First-principles data

IrNi$_{2}$Au (Pmmm) was studied in MACE-MPA-0 (machine-learned potential), where its mean atomic volume equals 13.6 Å³/atom.
Within PET-OMat-S+D3(BJ) (machine-learned potential), CaPb3I8 (P-3m1) is found to have a mean atomic volume of 41.2 Å³/atom.
Within rSCAN, Ba$_{4}$Zr$_{2}$HfTiO$_{12}$ (I4mm) is found to have a mean atomic volume of 14.2 Å³/atom.
Within PBEsol, SnGeSb$_{2}$ (R3m) is found to have a mean atomic volume of 31.1 Å³/atom.
h-MgO was studied in PBE, where its mean atomic volume equals 11.4 Å³/atom. Experimentally, MgO (Fm-3m) has a volume of 9.34 Å³/atom (296 K, diffraction).
Within PET-MAD-S 1.6 (machine-learned potential), In$_{4}$P$_{3}$Sb (P$\bar{4}$3m) is found to have a mean atomic volume of 27.8 Å³/atom.
MgCd2Zn3O6 (R3) was studied in PBEsol, where its mean atomic volume equals 13.1 Å³/atom.
Within optB88-vdW, α-ZrSi (Pnma) is found to have a mean atomic volume of 17.8 Å³/atom. In experiments on it, the volume is 17.41 Å³/atom (diffraction).
AlIn$_{2}$Ga$_{2}$Sb$_{5}$ (P1) was studied in PBEsol, where its mean atomic volume equals 31.0 Å³/atom.
Within PBEsol, C (Fd$\bar{3}$m) is found to have a mean atomic volume of 5.6 Å³/atom. Experiment gives it a volume of 5.67 Å³/atom (293 K, diffraction).
Li6ZnGa2 (C2/m) was studied in PBEsol, where its mean atomic volume equals 17.4 Å³/atom.
ScHfSi (P6$_{3}$/mmc) was studied in PBEsol, where its mean atomic volume equals 18.0 Å³/atom.
In$_{4}$PN$_{3}$ (P$\bar{4}$3m) was studied in PBE, where its mean atomic volume equals 18.4 Å³/atom.
Within PBE, Sr$_{2}$TiSnO$_{6}$ (I4/m) is found to have a mean atomic volume of 13.0 Å³/atom.
Within MACE-MPA-0+D3(BJ) (machine-learned potential), Na$_{2}$BaMgPNO$_{8}$ (P3) is found to have a mean atomic volume of 12.1 Å³/atom.
Within r²SCAN+rVV10, SnGe$_{3}$F$_{8}$ (C2) is found to have a mean atomic volume of 15.8 Å³/atom.
Within MACE-MPA-0 (machine-learned potential), La$_{2}$AgCuSi$_{2}$ (P$\bar{6}$m2) is found to have a mean atomic volume of 22.9 Å³/atom.
Within MEAM (force field), MnFe$_{2}$Co (P4mm) is found to have a mean atomic volume of 11.6 Å³/atom.
Within SevenNet-l3i5+D3(BJ) (machine-learned potential), BiSbTe$_{3}$ (P2/m) is found to have a mean atomic volume of 32.5 Å³/atom.
CdMg$_{3}$Se$_{2}$Te$_{2}$ (Cmm2) was studied in PBE, where its mean atomic volume equals 31.1 Å³/atom.
Within SevenNet-0 (machine-learned potential), InAlO$_{3}$ (C2/m) is found to have a mean atomic volume of 12.2 Å³/atom.
Within rigid-ion Morse (force field), ferroelectric orthorhombic ZrO$_{2}$ is found to have a mean atomic volume of 11.4 Å³/atom. In experiments on it, the volume is 11.28 Å³/atom (diffraction).
chalcopyrite AgGaTe$_{2}$ was studied in LDA, where its mean atomic volume equals 29.2 Å³/atom. In the lab, it shows a volume of 29.51 Å³/atom (diffraction).
Within SevenNet-l3i5 (machine-learned potential), Al$_{3}$GaO$_{6}$ (R$\bar{3}$) is found to have a mean atomic volume of 9.1 Å³/atom.